At the RPBE level, Pb$_{2}$NbO$_{8}$Se$_{2}$Cl (P2$_{1}$) (remark: it relaxed far from the starting structure) shows a ΔH$_{f}$ of -1.33 eV/atom. At the vdW-DF-cx level, InSmBa$_{2}$Te$_{5}$ (Cmc2$_{1}$) shows a ΔH$_{f}$ of -1.33 eV/atom. At the r²SCAN+D4 level, Li2MoO4 (R-3) shows a longitudinal wave velocity v$_{l}$ of 4.81 km s⁻¹, a shear wave velocity of 2.41 km s⁻¹ and a Debye temperature θ$_{D}$ of 336 K. At the rVV10 level, Ce$_{2}$O$_{3}$ (P$\bar{3}$m1) shows a net spin moment of 0.40 μ_B/atom. At the GGA-PBE level, CsSbS$_{2}$ (P2$_{1}$/c) shows a V/N of 34.8 Å^3/atom. In experiments on it, the volume is 32.64 Å³/atom (diffraction). According to vdW-DF-cx, MnNaF$_{3}$ (Pnma) (remark: in its own antiferromagnetic order) has a net spin moment of 0.00 μ_B/atom. According to HISS, ilmenite-type TiMgO$_{3}$ (on the r2SCAN structure) has a calculated smallest direct band-gap energy E$_{g}$,dir of 6.14 eV. In the lab, it shows a band gap of 3.7 eV (298 K). At the HSE level, sperrylite (PtAs$_{2}$) shows a ΔH$_{f}$ of -0.65 eV/atom. Experiment gives it a formation enthalpy of -175.7 kJ/mol (powder, 298 K, torsion effusion decomposition pressures). At the PBE0 level, L12 Al$_{3}$Sc shows a bulk modulus of 94 GPa. As measured, it has a bulk modulus of 91.5 GPa (L12 ordered cubic, 298 K). According to AM05, C14 Laves phase Cr$_{2}$Ti has a Ti spin moment of 0.00 Bohr magnetons and a Cr spin moment of 0.00 Bohr magnetons. At the r²SCAN0 level, Bi$_{2}$Pb$_{3}$S$_{6}$ (Cmcm) (remark: it relaxed far from the starting structure) shows a calculated smallest direct band-gap energy E$_{g}$,dir of 2.00 eV. At the PBE0 level, parascandolaite (MgKF$_{3}$) shows a clamped-ion dielectric permittivity ε(∞) of 1.98. When it is measured, the electronic permittivity is 2.04 (cubic perovskite). According to r²SCANh, cubic perovskite SnCsCl$_{3}$ has a calculated smallest direct band-gap energy E$_{g}$,dir of 1.35 eV. Experiment gives it a band gap of 2.83 eV (cubic perovskite, powder, 300 K, UV-visible diffuse reflectance). At the optB88-vdW level, cervantite (SbO$_{2}$) shows a ΔH$_{f}$ of -1.50 eV/atom. When it is measured, the formation enthalpy is -214 kcal/mol for Sb2O4, or -1.55 eV/atom (orthorhombic, 298 K). At the revTPSS level, Mo2N (I41/amd) shows a V/N of 11.9 Å^3/atom. In the lab, Mo2N (I41/amd) shows a volume of 11.76 Å³/atom (diffraction). According to r²SCAN, livingstonite HgSb$_{4}$S$_{8}$ (remark: of the electrons alone, at long wavelengths) has an optical refractive index of 2.97 and a birefringence δ of 0.528.